Compound & Space group & Case & Method & Remark & Result & experiment \\
\hline
CdZnSeTe & P3m1 & +1.6% uniaxial strain along [11-20], other dimensions held & SevenNet-0 (machine-learned potential) & - & wavenumber of the lowest-lying optical phonon at the Brillouin zone centre (negative if imaginary) 40.44 cm-1 & - \\
rock-salt RbH & Fm3̄m, #225 & under biaxial strain of -3% in the (001) plane, other dimensions fixed & PBEsol & - & hole effective mass (harmonic mean over directions) 0.732 m₀; E_strained − E_unstrained 7.143 meV atom⁻¹; mean biaxial stress (tension positive) -1.225 GPa & - \\
hexagonal Fe₆GaBi & P6̄m2, #187 & ferromagnetic order & PBEsol & - & unit-cell parameter a 5.310 Å; unit-cell parameter c 4.235 Å; ρ_calc 9.857 g/cc; average nearest-neighbor distance 2.507 Å & - \\
monoclinic Cu₂OS & P2₁/m, #11 & - & SCAN & - & electronic density of states near the Fermi level (within about 0.4 eV) 0.499 states/eV per atom & - \\
AlB2-type NbB2 & P6/mmm & - & rSCAN & - & mean atomic volume 9.2 Å³/atom & - \\
Li2NbOsN6 & R-3 & - & MACE-MPA-0 (machine-learned potential) & - & mean atomic volume 12.3 Å³/atom & - \\
hcp Rh & P63/mmc & +0.8% uniaxial strain along [11-20] & GFN1-xTB (tight binding) & - & wavenumber of the lowest-lying optical phonon at the Brillouin zone centre (negative if imaginary) 93.00 cm-1 & - \\
cubic ordered Cd₀.₇₅Hg₀.₂₅Se & P4̄3m, #215 & - & Stillinger-Weber (force field) & - & Hill shear modulus 27.80 GPa; isotropic Young's modulus in the Voigt–Reuss–Hill (VRH) scheme 71.01 GPa; elastic modulus C11 82.73 GPa; elastic modulus C12 38.21 GPa; elastic modulus C44 32.26 GPa; polycrystalline Poisson's ratio ν (Hill average) 0.277 & - \\
rhombohedral ordered Al₀.₈In₀.₂N & R3̄m, #166 & - & r²SCAN & - & calculated minimum direct band gap 3.846 eV & Al0.8In0.2N (alloy, P63mc): band gap 4.44 eV (film, in the basal plane, 300 K, spectroscopic ellipsometry) \\
Sc2HfSiO7 & Cm & - & r²SCANh & - & calculated minimum direct band gap 6.120 eV & - \\
cuprite Cu₂O & - & -1.2% equibiaxial strain in (001) & MS2 & - & mean atomic volume 12.8 Å³/atom & unstrained Cu2O (Pn-3m): volume 12.96 Å³/atom (diffraction) \\
TiNbN2 & P4/mmm & +0.8% biaxial strain in the (110) plane & PBEsol & - & electronic density of states near the Fermi level (within about 0.2 eV) 0.474 states/eV per atom; E_strained − E_unstrained 2.661 meV atom⁻¹; mean biaxial stress (tension positive) 6.082 GPa & - \\
orthorhombic CoPdPt₂Ni₄ & Pmmm, #47 & - & SevenNet-l3i5 (machine-learned potential) & - & wavenumber of the lowest-lying optical phonon at the Brillouin zone centre (negative if imaginary) 80.72 cm-1 & - \\
hexagonal CsYO₂ & P6₃/mmc, #194 & at p = 6 GPa & PBE & - & calculated minimum direct band gap 3.137 eV & - \\
trigonal Al₂NP & P3m1, #156 & at p = 15 GPa & LDA & - & calculated E_g 0.00 eV & - \\
TiS3 & - & sheet & PBEsol & - & unit-cell parameter a 3.367 Å; unit-cell parameter b 4.903 Å; average nearest-neighbor distance 2.244 Å; vertical height h between the lowest and highest atoms 5.634 Å & - \\
monoclinic Ta₃VC₄ & C2/m, #12 & R3̄m atomic arrangement & LDA (VWN) & - & electronic density of states near the Fermi level (within about 0.4 eV) 0.387 states/eV per atom & - \\
tetragonal ordered KTa₀.₅Nb₀.₅O₃ & P4/mmm, #123 & +1.5% axial strain in the [100] direction & HSE06 & - & calculated E_g 2.92 eV & unstrained KTa0.5Nb0.5O3 (alloy): band gap 3.6 eV \\
SrSc2ZrO6 & P21/c & - & PBE & - & hole effective mass (harmonic mean over directions) 2.477 m₀ & - \\
Co7Ir3 & P3m1 & - & PET-OMat-S (machine-learned potential) & - & ΔH_f 0.04 eV/atom & - \\
orthorhombic B₃P₂Sb & Imm2, #44 & - & PBE & - & polycrystalline transverse sound velocity 5.389 km/s; Debye temperature from elastic constants 736.9 K & - \\
tetragonal IrCuAl₂ & P4mm, #99 & - & BLYP & - & mean atomic volume 14.9 Å³/atom & - \\
orthorhombic ordered Ga₀.₇₅Al₀.₂₅As & Amm2, #38 & +4.5% shear, axes [100] and [010] & PBEsol & - & E_strained − E_unstrained 4.137 meV atom⁻¹; shearing stress 1.288 GPa & - \\
orthorhombic Cd₄Zn₃Se₇ & Imm2, #44 & - & PET-OMAD-S+D3(BJ) (machine-learned potential) & without LO-TO splitting & highest-frequency Γ mode without LO–TO splitting 232 cm-1 & - \\
rock-salt CaTe & - & -1% axial strain in the [001] direction & r²SCAN & - & calculated minimum direct band gap 3.017 eV & - \\
CaRu2P2 & I4/mmm & on the lattice of CaFe2P2 & PBEsol & - & average nearest-neighbor distance 2.394 Å; average nearest-neighbor distance at the 4-coordinate Ru site 2.260 Å & - \\
PbSnSeTe & P4/mmm & +1.2% biaxial strain in the (001) plane & PBE & - & E_strained − E_unstrained 2.934 meV atom⁻¹; mean biaxial stress (tension positive) 1.299 GPa & - \\
cubic Ti₄C₃N & Pm3̄m, #221 & - & PW91 & - & mean atomic volume 10.0 Å³/atom & - \\
θ-Al₂O₃ & - & +1.12% shear, axes [001] and [010] & PBE & - & E_strained − E_unstrained 0.247 meV atom⁻¹; shearing stress 0.725 GPa & - \\
orthorhombic CoAgSi₂ & Pmn2₁, #31 & lattice parameters set to CoAgGe₂ values & PBE & - & average nearest-neighbor distance 2.399 Å; average Si-site bond length (first coordination sphere) 2.293 Å & - \\
CdZnSe2 & P3m1 & - & CHGNet 0.3.0 (machine-learned potential) & - & mean atomic volume 26.6 Å³/atom & - \\
tetragonal ordered HfGe₀.₅Si₀.₅O₄ & I4̄, #82 & - & SevenNet-l3i5 (machine-learned potential) & - & elastic modulus C44 72.58 GPa; polycrystalline Poisson's ratio ν (Hill average) 0.324; v_L (polycrystal) 6.601 km/s; polycrystalline transverse sound velocity 3.370 km/s; Debye temperature from elastic constants 518.0 K & - \\